| formula | space group | system | functional | result | experiment |
|---|---|---|---|---|---|
| Ag3Cu2NiSn2 | Pmm2 | -2.25% biaxial strain in the (001) plane | MACE-MPA-0 (machine-learned potential) | strain energy Es 4.973 meV atom⁻¹; mean in-plane stress (negative in compression) -2.047 GPa | - |
| B2NAs | C2/m | - | rev-vdW-DF2 | formation energy from the elements -0.12 eV/atom | - |
| Hf2CoNi3Si4 | C222 | - | DFT (PBE) | unit-cell parameter a 5.292 Å; b-axis length 9.702 Å; c-axis length 5.290 Å; mass per unit volume 8.611 g cm⁻³; ⟨dNN⟩ 2.381 Å; shortest bond length from Ni to its first coordination sphere 2.261 Å | - |
| Lu2O3 | R-3c | - | DFT (PBEsol) | average volume per atom 13.5 Å³ per atom | Lu2O3 (I213): volume = 13.94 Å³/atom (diffraction) |